Calculated properties

formula	symmetry	case	theory	remark	result	measured
rhombohedral ordered In0.5Ga0.5S	R3m	-	MACE-MPA-0+D3(BJ) (machine-learned potential)	-	arithmetic mean of the Voigt and Reuss shear moduli 23.20 GPa; Hill-averaged Young's modulus 57.25 GPa; single-crystal elastic constant C11 82.83 GPa; single-crystal elastic constant C12 28.06 GPa; single-crystal elastic constant C13 7.89 GPa; single-crystal elastic constant C33 73.20 GPa	-
monoclinic VMnO4	P2_1/c	+2.4% biaxial strain in (010), no Poisson relaxation	PBE	-	average nearest-neighbor distance 1.911 Å; shortest center-to-vertex distance in the O coordination polyhedron 1.884 Å; distance from O to its farthest first-shell neighbor 2.030 Å	-
orthorhombic CuGdScO4	Cmcm	-	PBEsol	-	density of electronic states g(E) within roughly 0.4 eV on either side of the Fermi level 0.108 states/eV per atom; spin polarization near the Fermi level 4.01 %; largest atomic spin magnetic moment 6.781 Bohr magnetons	-
trigonal SnSi2Ge3	P3m1	ε_biax = +2% in the (0001) plane	LDA	-	density of electronic states g(E) within roughly 0.2 eV on either side of the Fermi level 0.044 states/eV per atom	-
rhombohedral AlPd	R-3m	-	r2SCAN	-	theoretical band gap E_g 0.00 eV	-
tetragonal NbScPb2O6	P4/mmm	-	PBE	-	mean atomic volume 13.8 Å3/atom	-
TiMo	R-3m	-	PET-MAD-S 1.6 (machine-learned potential)	doubtful: it relaxed to a cell whose proportions differ from the given one's by over 8%	mean atomic volume 16.3 Å3/atom	-
Y6NiI10	P-1	+0.75% uniaxial strain along [001]	PET-OMat-S (machine-learned potential)	-	E_strain 0.215 meV per atom; uniaxial stress (tension positive) 0.222 GPa	-
KLiTe2	P63/mmc	at 3 GPa	PW91	-	mean atomic volume 31.5 Å3/atom	-
rhombohedral GaInO3	R3c	+1.6% uniaxial deformation along [11-20]	r2SCAN	-	theoretical minimum direct band gap 2.432 eV	unstrained GaInO3 (β-Ga2O3 type, C2/m): band gap = 3.3 eV (approximate)
tetragonal TaAlPb2O6	P4/mmm	-	PBEsol	-	E_f -2.37 eV per atom	-
rhombohedral ordered Si0.5Ge0.3Sn0.2	R3m	+2.4% uniaxial deformation along [0001]	r2SCAN	doubtful: the gap is so narrow that the bands may be crossed or inverted	theoretical band gap E_g 0.06 eV	-
rhombohedral Ta2LiKO6	R3	ε_biax = +1.2% in the (0001) plane	PBE	-	lattice parameter a 5.701 Å; c 13.96 Å; crystallographic density D_x 6.385 g/cc; average nearest-neighbor distance 2.029 Å; shortest center-to-vertex distance in the K coordination polyhedron 2.758 Å; distance from K to its farthest first-shell neighbor 2.945 Å	-
trigonal MoSi2C3	P3m1	-	PBEsol	-	mean atomic volume 11.1 Å3/atom	-
wilkmanite (Ni3Se4)	C2/m	-	SevenNet-0 (machine-learned potential)	-	mean atomic volume 16.9 Å3/atom	volume = 16.79 Å³/atom (diffraction)
cubic Al3Cu	Pm-3m	-	r2SCAN	-	E_f -0.03 eV per atom	-